SrAuSn2 intermetallic in Cmcm, No. 63, -2% [100] uniaxial strain by r²SCAN -> distance from gold to the furthest atom in its first coordination sphere 2.830 Å, mean transverse strain ε_trans 0.563 %
Mg4CeNdSi4 (magnesium cerium neodymium silicide) in I4/mmm, No. 139 by HSE06 -> mean density of states in a window of roughly ±0.2 eV centred on E_F 0.254 states/eV per atom, spin polarization near the Fermi level 3.62 %, largest atomic spin magnetic moment 3.053 μB
ScIn2SiS2 in C2/c, No. 15 by r²SCAN -> lattice constant a 6.728 Å, unit-cell edge length b 12.88 Å, c-axis length 6.534 Å, ρ_calc 4.606 g/cm3, mean nearest-neighbor separation 2.656 Å, β (conventional cell) 110.9 °
IrPt4Al5 intermetallic in P4/mmm, No. 123 by HSE06 -> theoretical band gap E_g 0.00 eV
ScMn3Au12 in P4/mmm by PBEsol (remark: not the ground state) -> formation energy per atom -0.11 eV/atom
zinc-blende MgTe by M06 -> theoretical band gap E_g 4.08 eV; vs experiment: band gap = 3.5 eV (quoted in the Experimental column of Table 1)
TiVO4 in Pmc21, +0.75% biaxial strain in the (001) plane by HSE03 -> largest atomic spin magnetic moment 1.042 μB
rutile VO2 in P42/mnm, No. 136, +1.5% [110] uniaxial strain by MACE-MPA-0 (machine-learned potential) -> strain energy per atom 1.984 meV/atom, σ_uniaxial (tensile > 0) 3.712 GPa
SiO2 in Cc, No. 9, (001) biaxial strain, ε = +0.75% by non-SCC DFTB (tight binding) -> average volume per atom 14.5 Å^3/atom; vs experiment: unstrained SiO2 (Cc): volume = 14.65 Å³/atom (diffraction)
NbS in P-6m2, +1.5% uniaxial strain along [1-100] by HISS -> average volume per atom 15.2 Å^3/atom; vs experiment: unstrained NbS (P-6m2): volume = 15.55 Å³/atom (diffraction)
Rb2WClI2Br3 in Fmm2, No. 42, +1% [100] uniaxial strain, lateral dimensions fixed by r²SCAN -> mean nearest-neighbor separation 2.821 Å, distance from rubidium to the closest atom in its first coordination shell 3.787 Å, distance from rubidium to the furthest atom in its first coordination sphere 3.910 Å
hexagonal perovskite BaNiO3, (0001) biaxial strain, ε = +1% by PBEsol -> harmonic average of the effective mass of holes over crystal directions 2.140 m_0, strain energy per atom 1.458 meV/atom, ⟨σ_∥⟩ (tension positive) 2.122 GPa